Computed values

NiSi in Immm
functional: PBEsol
remark: without LO-TO splitting
highest zone-center phonon: 487 cm-1
observed: NiSi (Pnma): highest zone-centre phonon 398 cm⁻¹ (film, Raman scattering at room temperature)

Al4AsNP2 in Pm, at the lattice parameters of Ga4NP2As
functional: GFN1-xTB (tight binding)
remark: without LO-TO splitting
highest zone-center phonon: 411 cm-1

GaN, biaxially strained by +1% in the (10-10) plane
functional: GAM
remark: without LO-TO splitting
highest zone-center phonon: 625 cm-1
observed: unstrained GaN (P63mc): highest zone-centre phonon 692 cm⁻¹ (300 K, inelastic x-ray scattering)

Cr4TaTi in F-43m
functional: MACE-MPA-0 (machine-learned potential)
remark: without LO-TO splitting
highest zone-center phonon: 305 cm-1

chalcopyrite LiInS2 in I-42d
functional: PBEsol
remark: without LO-TO splitting
highest zone-center phonon: 379 cm-1
observed: LiInS2 (Pna21): highest zone-centre phonon 400 cm⁻¹ (at room temperature, by infrared reflectivity, on a single crystal)

MnNi5P in P4/mmm
functional: PBEsol
remark: without LO-TO splitting
highest zone-center phonon: 402 cm-1

CoGeMnZr in F-43m, biaxially strained by -3% in the (001) plane
functional: r2SCAN
remark: without LO-TO splitting
highest zone-center phonon: 284 cm-1

lonsdaleite (C) in P63/mmc
functional: PBEsol
remark: without LO-TO splitting
highest zone-center phonon: 1310 cm-1
observed: C (diamond, Fd-3m): highest zone-centre phonon 1332 cm⁻¹ (single crystal, T2g, Raman)

Pt3Au2Cu in P-3m1
functional: MACE-MPA-0 (machine-learned potential)
remark: without LO-TO splitting
highest zone-center phonon: 220 cm-1

Mg3CdO2S2 in C2, on the lattice of Mg3ZnO2S2
functional: r2SCAN
remark: without LO-TO splitting
highest zone-center phonon: 586 cm-1

Al6As5Sb in P-4m2
functional: PET-OMat-S (machine-learned potential)
remark: without LO-TO splitting
highest zone-center phonon: 377 cm-1

Bi4KRb3Sr4 in I4mm, biaxially strained by +3.6% in the (001) plane
functional: PBEsol
remark: without LO-TO splitting
highest zone-center phonon: 138 cm-1

ClCsHORb in P1, biaxially strained by +1.5% in the (001) plane
functional: MACE-MPA-0 (machine-learned potential)
remark: without LO-TO splitting
highest zone-center phonon: 3695 cm-1

O4PSc in P21/c
functional: PBEsol
remark: without LO-TO splitting
highest zone-center phonon: 866 cm-1

AgTe2Y in R3m
functional: r2SCAN+D3(BJ)
remark: without LO-TO splitting
highest zone-center phonon: 216 cm-1

Zr6C5 in C2/m
functional: r2SCAN
remark: without LO-TO splitting
highest zone-center phonon: 640 cm-1

Zn2Cd3SSe4 in Imm2, +1.5% biaxial strain in the (001) plane
functional: PBEsol
remark: without LO-TO splitting
highest zone-center phonon: 281 cm-1

O8Si2TaY in I-4m2
functional: PBEsol
remark: without LO-TO splitting
highest zone-center phonon: 1046 cm-1

As6BGa4In in P3m1
functional: r2SCAN
remark: without LO-TO splitting
highest zone-center phonon: 622 cm-1

ScPdAu4 in C2/m
functional: PET-OMAD-S (machine-learned potential)
remark: without LO-TO splitting
highest zone-center phonon: 218 cm-1

Cr3Ge in Pm-3n
functional: r2SCAN
remark: without LO-TO splitting
highest zone-center phonon: 330 cm-1

Ag2HgPbSTe3 in Cm
functional: PBEsol
remark: without LO-TO splitting
highest zone-center phonon: 247 cm-1

Ba2SiAl in R3m
functional: PBEsol
remark: without LO-TO splitting
highest zone-center phonon: 418 cm-1

SiBiSe3 in R-3
functional: r2SCAN+D3(BJ)
remark: without LO-TO splitting
highest zone-center phonon: 541 cm-1